Within r2SCAN meta-GGA, a neutral vacant Al site (Va_Al) (site 2 of 4) in Al₄Ga₂P₃As₃ in Pm, #6 (24-atom host supercell) is found to have a theoretical widest gap near the Fermi level of 1.344 eV and a theoretical gap between filled and empty levels of 0.000 eV.
Within DFT (PBEsol), a MoTi₅(110) slab in P1̄, #2 (7.9-Å-thick slab) is found to have a work function of 3.87 eV.
Within DFT (PBEsol), a neutral vacant I site (Va_I) in a sheet of InYI₆ (32-atom host supercell) is found to have an electron affinity of 4.79 eV.
a VCsI₃(101̄0) slab in P6₃/mmc, #194 (20.7-Å-thick slab) was studied in PBEsol+DMFT (remark: not the ground state), where its theoretical band gap equals 2.35 eV.
A neutral Fe-on-Cr antisite defect (Fe_Cr) (next to 4 Al and 4 Cr) in AlFeCr₂ in F4̄3m, #216 (32-atom host supercell) was studied in v2-sregTM (remark: doubtful), where its density of states within about 0.4 eV of the Fermi level equals 0.779 states/eV per atom, its spin polarisation near the Fermi level equals -84.45 %, its net spin moment of the cell equals 6.035 μB and its largest spin moment on one atom equals 1.754 μB.
Within PET-MAD-S 1.6 (machine-learned potential), CaRhAsF in P4/nmm is found to have an energy of formation of -2.16 eV/atom.
Within optB86b-vdW, Zr substituting for Y in MgYRh in P31m (1 in 9) (remark: doubtful: it includes the strain energy of another functional's geometry) is found to have a substitution energy of 0.58 eV.
CaZrO3 in R-3 was studied in DFT (PBEsol), where its energy of formation equals -3.37 eV/atom. In experiments on CaZrO3 (Pnma), the formation enthalpy is -1776 kJ/mol (powder, 298.15 K, hydrofluoric acid solution calorimetry).
Within rev-vdW-DF2, an atomically thin sheet of ordered GaSe₀.₇₅S₀.₂₅ in Cm, #8 (1L) (remark: doubtful) is found to have an electron affinity of 4.17 eV.
A neutral La vacancy in BaLaAgS3 in P21/m (24-atom cell, from the pure elements) was studied in PET-OMat-S (machine-learned potential), where its defect formation energy equals 7.80 eV.
a RuCaAsF(100) slab in P4/nmm, #129 (8.1-Å-thick slab) was studied in HSE06 hybrid DFT, where its density of states within about 0.2 eV of the Fermi level equals 0.177 states/eV per atom.
A neutral vacant S site (Va_S) (site 4 of 10) in Mo₂Ti₂NbS₁₀ in Cm, #8 (30-atom host supercell) was studied in r²SCAN+D3(BJ), where its density of states within about 0.4 eV of the Fermi level equals 0.406 states/eV per atom.
Within HSE06 hybrid DFT, CoMnGe in P6̄2m, #189 (remark: doubtful: it includes the strain energy of another functional's geometry) is found to have an energy of formation of -0.17 eV/atom.
A thin film exposing the (0001) face of Ni₉Pt₂Mn (parent-cubic {111} orientation, thickness of about 12 Å, with replacement of the outermost nickel by palladium) was studied in HISS, where its spin polarisation near the Fermi level equals 2.54 % and its largest spin moment on one atom equals 4.326 μB.
The (010) surface of Cu2GeTe3 in Imm2 (6.3 Å film) was studied in r2SCAN meta-GGA, where its surface energy equals 0.34 J/m2.
Within HSE06 hybrid DFT, Hf4MoPd3 in P4/mmm (remark: doubtful: it includes the strain energy of another functional's geometry) is found to have an energy of formation of -0.57 eV/atom.
Within DFT (PBEsol), MnLiNaBr₄ in I4̄, #82 (remark: doubtful: two programs disagree under PBEsol) is found to have a hole mass (harmonic mean over directions) of 2.659 m_e.
Within HISS, the (100) surface of CaAg2SiSe4 in I222 (7.0 Å film) (remark: doubtful: the cells may differ in a second way, such as a distortion that only some of them made, so their differences needn't come from the stated change) is found to have a theoretical smallest direct gap of 2.455 eV.
Within N12-SX, ordered Mg₀.₂₅Cd₀.₇₅S₀.₂₅Te₀.₇₅ in P3m1, #156 is found to have a mean electron mass of 0.15 m_e.
Ga replacing Ge (Ga_Ge) in Heusler Co₂FeGe in Fm3̄m, #225 (1 in every 8 substituted) was studied in r2SCAN meta-GGA, where its density of states within about 0.4 eV of the Fermi level equals 0.203 states/eV per atom, its spin polarisation near the Fermi level equals 51.96 %, its net spin moment of the cell equals 47 μB and its largest spin moment on one atom equals 3.120 μB.
A neutral O vacancy (next to 1 Ta) in NaBa3Ta2O9 in P-3m1 (45-atom cell) was studied in vdW-DF-cx, where its density of states within about 0.4 eV of the Fermi level equals 0.499 states/eV per atom.
Within HSE06 hybrid DFT, a Sn₃CuNi₃(010) slab in Cm, #8 (6.1-Å-thick slab) is found to have a density of states within about 0.2 eV of the Fermi level of 0.401 states/eV per atom.
Zn replacing Cu (Zn_Cu) in orthorhombic Cu₂GeSe₃ in Imm2, #44 (10% Zn doping) was studied in HSE06 hybrid DFT, where its density of states within about 0.4 eV of the Fermi level equals 0.094 states/eV per atom.
MoZnN₂ in P6₃/mmc, #194 was studied in MACE-MPA-0 (machine-learned potential), where its volume equals 10.2 Å³/atom.